First-principles data

We ran PBE on GeSiO4 (space group Ima2, #46) (pressurized to 3 GPa) and found that its volume is 16 Å³/atom.
We ran SevenNet-l3i5 (machine-learned potential) on Co3Ru3MoNb (space group Pm, #6) and found that its volume is 13 Å³/atom.
When MoZrN2 (space group P-6m2, #187) (+1% isotropic strain within the (10-10) plane) is calculated with PBEsol, the volume is 11 Å³/atom.
Measurements on unstrained Nb2O5 (C2/m) find a volume of 14.64 Å³/atom (diffraction). We ran PBE on R-Nb2O5 (space group C2/m) (+2% biaxial strain in the (001) plane) (remark: doubtful: the pseudopotential, basis or grid may have caused an error) and found that its volume is 15 Å³/atom.
We ran Tersoff (force field) on GeSi3 (space group R3m, #160) (-1.2% isotropic strain within the (0001) plane) and found that its volume is 20 Å³/atom.
We ran PET-OMat-S (machine-learned potential) on InBSb2 (space group R3m, #160) and found that its volume is 26 Å³/atom.
When Ge2SiN4 (space group Pm, #6) (+2% [010] uniaxial strain) is calculated with PET-OMAD-S+D3(BJ) (machine-learned potential), the volume is 12 Å³/atom.
Experiment gives unstrained WS2 (P63/mmc) a volume of 17.68 Å³/atom (diffraction). We ran LDA on WS2 (space group P63/mmc) (+2.4% biaxial strain in the (0001) plane) and found that its volume is 18 Å³/atom.